At the HSE03 level, ordered Sb2Se1.5Te1.5 (space group C2/m) shows a calculated band gap Eg of 0.00 eV. Experimentally, Sb2Se1.5Te1.5 (alloy) has an optical gap of 0.09 eV (optical properties). According to DFT-PBE, tetragonal La2CoO4 (space group I4/mmm) (+1% strain applied along the [100] axis) has a cell volume per atom of 13.5 Å^3/atom. Measurements on unstrained La2CoO4 (Cmce) find a volume of 13.50 Å³/atom (diffraction). At the DFT-PBEsol level, PtPd2NiSi4 (space group Pm) (remark: doubtful: the k-mesh, or the interpolation on it, may be too coarse) shows a DOS within ~0.2 eV of EF of 0.282 states/eV per atom. At the DFT-PBEsol level, ordered In0.25Al0.75N (space group Pmn2_1) shows a theoretical density of 4.518 g cm⁻³, an average distance from each atom to its closest neighbor of 1.914 angstrom, a lattice parameter a of 3.195 angstrom, a cell parameter along the b axis of 11.17 angstrom, a unit-cell parameter c of 5.187 angstrom and a mean Al-site bond distance (CN = 4) of 1.909 angstrom. At the HSE06@PBE level, InGaAsP (space group Cm) (-3% equibiaxial strain in (010), other strain components zero) shows a calculated direct band gap of 1.086 eV. According to PET-OMat-S (machine-learned potential), Ag5PdSn2 (space group Pmm2) has a formation energy per atom of -0.11 eV/atom. According to RPBE, CaHfH6 (space group C2/m) has a formation energy per atom of -0.34 eV/atom. According to DFT-PBE, Al4PAs2Sb (space group Cm) (remark: without LO-TO splitting) has a highest phonon wavenumber at q = 0 (without LO–TO splitting) of 400 cm^-1.